We ran GGA-PBEsol on GaAlN2 (P3m1) (+2.4% biaxial strain in the (0001) plane, other dimensions held) and found that its lowest Γ-point phonon frequency excluding acoustic modes (imaginary reported as negative) is 120.9 1/cm, its relative permittivity εr (electronic contribution, averaged over directions) is 5.304, its zero-frequency electronic refractive index (directional average) is 2.303 and its birefringence (ne − no) is 0.017. Measurements on Al0.5Ga0.5N (alloy, P63mc) find an electronic permittivity of 4.4 (film, in the basal plane, infrared ellipsometry). When a freestanding sheet of MoTe2 (biaxial strain ε∥ = +0.5%) is calculated with Stillinger-Weber (force field), the lowest Γ-point phonon frequency excluding acoustic modes (imaginary reported as negative) is 116.8 1/cm. When OsPAs (Pmn2_1) (at 2 gigapascals) is calculated with GGA-PBE, the lowest Γ-point phonon frequency excluding acoustic modes (imaginary reported as negative) is 136.6 1/cm. When SnGeO4 (Cmmm) (+0.75% uniaxial strain parallel to [010]) is calculated with PET-MAD-S 1.6 (machine-learned potential), the lowest Γ-point phonon frequency excluding acoustic modes (imaginary reported as negative) is 138.2 1/cm. When MoSTe (R3m) is calculated with PET-OMAD-S+D3(BJ) (machine-learned potential), the lowest Γ-point phonon frequency excluding acoustic modes (imaginary reported as negative) is 196.8 1/cm. When Pt2Si3 (P6_3/mmc) (ε_biax = -1.5% in the (0001) plane) is calculated with GGA-PBE, the lowest Γ-point phonon frequency excluding acoustic modes (imaginary reported as negative) is -25.50 1/cm. When La2Pd2Cd (P4/mbm) is calculated with GGA-PBEsol, the lowest Γ-point phonon frequency excluding acoustic modes (imaginary reported as negative) is 52.60 1/cm. When Ag5PdSn2 (Pmm2) is calculated with MACE-MPA-0 (machine-learned potential), the lowest Γ-point phonon frequency excluding acoustic modes (imaginary reported as negative) is 39.41 1/cm.